Simulation summary

[r2SCAN] Ba3SrSb2O9 [No. 164]: volume = 15 Å³ per atom; vs observed: Ba3SrSb2O9 (P-1): volume = 16.27 Å³/atom (298 K, diffraction)
[r2SCAN] Ti6Mo2Zn [No. 12]: volume = 16 Å³ per atom
[r2SCAN] LaWON2 [No. 14]: volume = 13 Å³ per atom
[r2SCAN] TaNiP2 [No. 62]: volume = 14 Å³ per atom
[r²SCAN+rVV10] Nb3AtBr7 [No. 156]: volume = 28 Å³ per atom
[r²SCAN+rVV10] Tl3Sm3NpS8 [No. 166]: volume = 28 Å³ per atom
[r²SCAN+rVV10] Ag5Au2Te4 [No. 12]: volume = 26 Å³ per atom
[r2SCAN] Ce2NiPdGe4 [Amm2]: volume = 20 Å³ per atom
[r2SCAN] LiMgCdF6 [No. 102]: volume = 12 Å³ per atom
[r2SCAN] LaCoNiH6 [No. 187]: volume = 8 Å³ per atom
[r²SCAN+rVV10] La5Sb4As [No. 139]: volume = 34 Å³ per atom
[r²SCAN+rVV10] C13H11FeN2O9 [No. 2]: volume = 10 Å³ per atom
[r2SCAN] Mg4Rh2Cu [No. 166]: volume = 17 Å³ per atom
[r2SCAN] RbMo3Se3 [No. 176]: volume = 25 Å³ per atom
[r2SCAN] LaPdCrO6 [No. 163]: volume = 13 Å³ per atom
[r2SCAN] NaSbO3 [No. 227]: volume = 14 Å³ per atom; vs observed: volume = 13.27 Å³/atom (diffraction)